According to DFT-r2SCAN, GeSi5 (P3m1, trigonal) (-1.2% uniaxial strain along [11-20]) has a lattice parameter a of 3.851 Å, a unit cell dimension c of 19.15 Å, a calculated density of 2.900 g/cm3, an average nearest-neighbour interatomic distance of 2.355 Å, a shortest bond length from Si to its first coordination sphere of 2.348 Å and a longest Si bond length in the first coordination shell of 2.412 Å.
According to DFT-r2SCAN, In2GeS4 (I-4m2, tetragonal) (at 2 GPa) has a lattice parameter a of 5.347 Å, a unit cell dimension c of 10.26 Å, a calculated density of 4.873 g/cm3, an average nearest-neighbour interatomic distance of 2.548 Å, a shortest bond length from Ge to its first coordination sphere of 2.578 Å and a longest Ge bond length in the first coordination shell of 2.674 Å.
At the PBE+U level, Sr3Fe2Ge4O14 (C2) shows a lattice parameter a of 14.73 Å, a unit-cell edge length b of 8.197 Å, a unit cell dimension c of 5.245 Å and a conventional-cell β of 92.00 degrees.
According to r²SCAN+D3(BJ), Sb2As2Te3 (Pm, monoclinic) has a lattice parameter a of 7.158 Å, a unit-cell edge length b of 4.148 Å, a unit cell dimension c of 13.82 Å, a calculated density of 6.385 g/cm3, an average nearest-neighbour interatomic distance of 2.833 Å and a conventional-cell β of 100.4 degrees.
At the DFT-HSE06 level, TlGeSbBr6 (P312) shows a lattice parameter a of 7.230 Å, a unit cell dimension c of 7.421 Å, a calculated density of 4.340 g/cm3 and an average nearest-neighbour interatomic distance of 2.874 Å.
At the DFT-HSE06 level, Zn3CdHg2S6 (P1, triclinic) shows a lattice parameter a of 6.542 Å, a unit-cell edge length b of 6.928 Å, a unit cell dimension c of 6.931 Å, a calculated density of 5.505 g/cm3 and an average nearest-neighbour interatomic distance of 2.400 Å.
According to DFT-r2SCAN, μ-Nb6Co7 (R-3m, rhombohedral) has a lattice parameter a of 4.864 Å, a unit cell dimension c of 26.38 Å, a calculated density of 8.938 g/cm3, an average nearest-neighbour interatomic distance of 2.548 Å, a shortest bond length from Co to its first coordination sphere of 2.410 Å and a longest Co bond length in the first coordination shell of 2.926 Å.
According to DFT-r2SCAN, δ′-niobium(III) nitride (P6_3/mmc, hexagonal) (+3% uniaxial strain along [11-20]) has a lattice parameter a of 2.972 Å, a unit cell dimension c of 5.554 Å, a calculated density of 8.203 g/cm3, an average nearest-neighbour interatomic distance of 2.200 Å, a shortest bond length from Nb to its first coordination sphere of 2.200 Å and a longest Nb bond length in the first coordination shell of 2.231 Å. In experiments on unstrained NbN (hexagonal), the density is 8.4 g/cm³. In experiments on unstrained NbN (δ', anti-NiAs type, P63/mmc), a = 2.967, c = 5.547 Å.
According to DFT-r2SCAN, Sr2Ca2Bi2Se (I4/mmm, tetragonal) (at 4 GPa) has a lattice parameter a of 5.197 Å, a unit cell dimension c of 16.99 Å, a calculated density of 5.445 g/cm3, an average nearest-neighbour interatomic distance of 2.907 Å, a shortest bond length from Sr to its first coordination sphere of 3.017 Å and a longest Sr bond length in the first coordination shell of 3.258 Å.
At the HSE06+D3 level, C2I4O2Pt2 (C2/c, monoclinic) (at 6 GPa) shows a lattice parameter a of 9.703 Å, a unit-cell edge length b of 8.343 Å, a unit cell dimension c of 11.74 Å, a calculated density of 7.068 g/cm3, an average nearest-neighbour interatomic distance of 1.860 Å and a shortest bond length from C to its first coordination sphere of 1.137 Å.
According to HSE06+D3, TeSe (P1, triclinic) (+0.5% uniaxial strain along [100]) has a lattice parameter a of 4.458 Å, a unit-cell edge length b of 4.518 Å, a unit cell dimension c of 10.69 Å, a calculated density of 5.429 g/cm3, an average nearest-neighbour interatomic distance of 2.507 Å and a shortest bond length from Se to its first coordination sphere of 2.376 Å.
According to r²SCAN+D3(BJ), C4H21NO6 (P21/m) (at 0.5 GPa) (remark: doubtful: two programs disagree under rVV10) has a lattice parameter a of 7.339 Å, a unit-cell edge length b of 7.842 Å, a unit cell dimension c of 8.412 Å and a relative change in volume ΔV/V0 of -3.039 %. In experiments on C4H21NO6 (P21/m), a = 7.861, b = 8.145, c = 8.684 Å (single crystal, 190 K, single-crystal X-ray diffraction, on the paper's own axes).
At the DFT-HSE06 level, HfAl2F8 (C2/m, monoclinic) (-1% biaxial strain in the (010) plane) shows a lattice parameter a of 8.331 Å, a unit-cell edge length b of 6.860 Å, a unit cell dimension c of 5.124 Å, a calculated density of 4.360 g/cm3, an average nearest-neighbour interatomic distance of 1.915 Å and a shortest bond length from Hf to its first coordination sphere of 1.986 Å.
According to DFT-r2SCAN, PbGeTeO6 (P312) has a lattice parameter a of 5.103 Å, a unit cell dimension c of 5.475 Å, a calculated density of 6.769 g/cm3 and an average nearest-neighbour interatomic distance of 1.984 Å. When PbGeTeO6 (P312) is measured, a = 5.089, c = 5.449 Å (powder, X-ray diffraction).
According to DFT-r2SCAN, In3Ga4SbAs6 (Cm) (+1% biaxial strain in the (001) plane) has a lattice parameter a of 18.51 Å, a unit-cell edge length b of 4.219 Å, a unit cell dimension c of 10.20 Å, a calculated density of 5.385 g/cm3, an average nearest-neighbour interatomic distance of 2.522 Å and a shortest bond length from Ga to its first coordination sphere of 2.458 Å.
At the DFT-r2SCAN level, PtPdGeSi (Pm, monoclinic) (+2% uniaxial strain along [001]) shows a lattice parameter a of 5.686 Å, a unit-cell edge length b of 3.546 Å, a unit cell dimension c of 6.236 Å, a calculated density of 10.62 g/cm3, an average nearest-neighbour interatomic distance of 2.463 Å and a shortest bond length from Pt to its first coordination sphere of 2.401 Å.
At the HSE06+D3 level, C5H5NO (P4_12_12, tetragonal) (at 2 GPa) shows a lattice parameter a of 5.466 Å, a unit cell dimension c of 13.31 Å, a calculated density of 1.588 g/cm3, an average nearest-neighbour interatomic distance of 1.115 Å, a shortest bond length from C to its first coordination sphere of 1.078 Å and a longest C bond length in the first coordination shell of 1.082 Å. Experiment gives C5H5NO (P41212) at ambient pressure a = 5.498, c = 13.334 Å (295 K, diffraction).
According to r²SCAN+D3(BJ), Hf4ZrS8Te2 (C2/m, monoclinic) (at 1 GPa) has a lattice parameter a of 22.19 Å, a unit-cell edge length b of 3.679 Å, a unit cell dimension c of 9.000 Å, a calculated density of 6.146 g/cm3, an average nearest-neighbour interatomic distance of 2.555 Å and a shortest bond length from Te to its first coordination sphere of 2.852 Å.
According to DFT-r2SCAN, Ag4Cu3Al (I4/mmm, tetragonal) has a lattice parameter a of 3.956 Å, a unit cell dimension c of 15.11 Å, a calculated density of 9.113 g/cm3, an average nearest-neighbour interatomic distance of 2.718 Å, a shortest bond length from Ag to its first coordination sphere of 2.706 Å and a longest Ag bond length in the first coordination shell of 2.798 Å.
According to DFT-PBEsol, ErTiSi (P4/nmm, tetragonal) (+1.6% biaxial strain in the (110) plane) has a lattice parameter a of 3.999 Å, a unit cell dimension c of 7.648 Å, a calculated density of 6.606 g/cm3, an average nearest-neighbour interatomic distance of 2.753 Å, a shortest bond length from Si to its first coordination sphere of 2.674 Å and a longest Si bond length in the first coordination shell of 3.280 Å. Experimentally, unstrained ErTiSi (P4/nmm) has a = 4.003 Å (powder X-ray diffraction).
According to DFT-PBEsol, TiCoNi2 (P4/mmm) (-1% biaxial strain in the (001) plane) has a lattice parameter a of 3.467 Å, a unit cell dimension c of 3.672 Å, a calculated density of 8.433 g/cm3, an average nearest-neighbour interatomic distance of 2.452 Å, a shortest bond length from Ti to its first coordination sphere of 2.452 Å and a longest Ti bond length in the first coordination shell of 2.525 Å.
According to r²SCAN+rVV10, PtMo2Se2Te4 (P-6m2, hexagonal) (-1% biaxial strain in the (0001) plane) has a lattice parameter a of 3.522 Å, a unit cell dimension c of 21.01 Å, a calculated density of 7.765 g/cm3, an average nearest-neighbour interatomic distance of 2.661 Å, a shortest bond length from Te to its first coordination sphere of 2.719 Å and a longest Te bond length in the first coordination shell of 2.720 Å.
According to DFT-r2SCAN, Sr4GaSi3 (Pmm2, orthorhombic) has a lattice parameter a of 4.147 Å, a unit-cell edge length b of 4.791 Å, a unit cell dimension c of 11.51 Å, a calculated density of 3.664 g/cm3 and an average nearest-neighbour interatomic distance of 2.908 Å.
At the DFT-PBEsol level, NaReF6 (Fm-3m, cubic) shows a lattice parameter a of 8.363 Å, a calculated density of 3.670 g/cm3 and an average nearest-neighbour interatomic distance of 1.949 Å. Experiment gives it a = 8.18 Å (powder X-ray diffraction).
At the DFT-r2SCAN level, Mg3CdHf4Co6 (Pm, monoclinic) shows a lattice parameter a of 7.330 Å, a unit-cell edge length b of 4.333 Å, a unit cell dimension c of 7.503 Å, a calculated density of 9.289 g/cm3, an average nearest-neighbour interatomic distance of 2.599 Å and a conventional-cell β of 110.0 degrees.
At the DFT-r2SCAN level, copper metagermanate (CuGeO3) (P2_1/c, monoclinic) (+1.5% biaxial strain in the (001) plane) shows a lattice parameter a of 4.947 Å, a unit-cell edge length b of 6.834 Å, a unit cell dimension c of 6.226 Å, a calculated density of 5.828 g/cm3, an average nearest-neighbour interatomic distance of 1.839 Å and a shortest bond length from O to its first coordination sphere of 1.791 Å. As measured, unstrained CuGeO3 (Pmma) has a density of 5.11 g/cm³.
According to DFT-r2SCAN, hexagonal WSi2 (P6222) (+1% uniaxial strain along [0001]) has a lattice parameter a of 4.569 Å, a unit cell dimension c of 6.678 Å, a calculated density of 9.903 g/cm3, an average nearest-neighbour interatomic distance of 2.581 Å, a shortest bond length from W to its first coordination sphere of 2.593 Å and a longest W bond length in the first coordination shell of 2.662 Å. Experiment gives unstrained WSi2 (CrSi2 type (C40), P6222) a density of 10.12 g/cm³ (X-ray density). Experiment gives unstrained WSi2 (hexagonal, P6222) a = 4.614, c = 6.414 Å.
According to DFT-r2SCAN, orthorhombic Cu2GeSe3 (Imm2) (+2.25% uniaxial strain along [010]) has a lattice parameter a of 3.986 Å, a unit-cell edge length b of 11.99 Å, a unit cell dimension c of 5.468 Å, a calculated density of 5.549 g/cm3, an average nearest-neighbour interatomic distance of 2.396 Å and a shortest bond length from Ge to its first coordination sphere of 2.388 Å. Experiment gives Cu2GeSe3 (Imm2) a = 5.589, c = 5.485 Å (298 K, on the paper's own axes). Experiment gives unstrained Cu2GeSe3 (Imm2) a density of 5.57 g/cm³.
According to DFT-PBEsol, TiCo7 (P-6m2) (-1.5% biaxial strain in the (0001) plane) has a lattice parameter a of 4.902 Å, a unit cell dimension c of 4.054 Å, a calculated density of 9.062 g/cm3, an average nearest-neighbour interatomic distance of 2.416 Å, a shortest bond length from Co to its first coordination sphere of 2.372 Å and a longest Co bond length in the first coordination shell of 2.530 Å.
At the HSE06+D3 level, Ga5Al3Se7S (P3m1) (at 1.5 GPa) shows a lattice parameter a of 3.697 Å, a unit cell dimension c of 31.61 Å, a calculated density of 4.502 g/cm3, an average nearest-neighbour interatomic distance of 2.422 Å, a shortest bond length from Se to its first coordination sphere of 2.420 Å and a longest Se bond length in the first coordination shell of 2.439 Å.
According to DFT-r2SCAN, HfZr5GaSb2 (Amm2, orthorhombic) has a lattice parameter a of 3.926 Å, a unit-cell edge length b of 13.19 Å, a unit cell dimension c of 7.603 Å, a calculated density of 7.998 g/cm3, an average nearest-neighbour interatomic distance of 2.862 Å and a shortest bond length from Hf to its first coordination sphere of 2.690 Å.
According to DFT-r2SCAN, Ba4Cu2Au (P-1, triclinic) (C2/m order) has a lattice parameter a of 4.978 Å, a unit-cell edge length b of 8.079 Å, a unit cell dimension c of 8.215 Å, a calculated density of 5.319 g/cm3 and an average nearest-neighbour interatomic distance of 2.953 Å.